Ni₃ZnO₇ (R-3)
functional: GAM
volume: 10.9 Å³ per atom

L21 FeCo₂Ga
functional: PBEsol
volume: 11.2 Å³ per atom
measured: volume 11.80 Å³/atom (diffraction)

chalcopyrite cadmium germanium arsenide (I-42d)
functional: MACE-MPA-0 (machine-learned potential)
volume: 26.3 Å³ per atom

Sr₂ScCuO₆ (Fm-3m)
functional: r²SCAN
volume: 12.1 Å³ per atom

Ti5Pd (P4/mmm)
functional: r²SCAN+rVV10
volume: 16.5 Å³ per atom

LaRuIrAsP (C222₁)
functional: HSE06
volume: 18.4 Å³ per atom

HgPb₃Te₄ (Pm-3m)
functional: PET-OMat-S (machine-learned potential)
volume: 34.0 Å³ per atom

ordered Y₂HfAs₂.₅P₀.₅ (Cm)
functional: PBEsol
volume: 21.7 Å³ per atom